[LDA] VWS2Se2 (P-6m2, hexagonal), lattice parameters set to TaWS2Se2 values: magnetic moment = 0.08 μB/atom
[LDA] CoFe (Pm-3m), +2% uniaxial strain along [111]: magnetic moment = 2.15 μB/atom; vs observed: unstrained Fe0.5Co0.5 (Pm-3m): saturation moment per atom 2.42 μB (magnetization)
[PET-MAD-S 1.6 (machine-learned potential)] ScZnAlO4 (R3m, rhombohedral), under biaxial strain of -2% in the (0001) plane: strain energy = 8.523 meV atom⁻¹, average of the two in-plane principal stresses (tension taken as positive) = -6.698 GPa
[PBEsol] InGa2PBi2 (I-4m2, tetragonal), lattice parameters set to InGa2PSb2 values: electronic DOS in a window of about ±0.2 eV centered on the Fermi energy = 0.136 states/eV per atom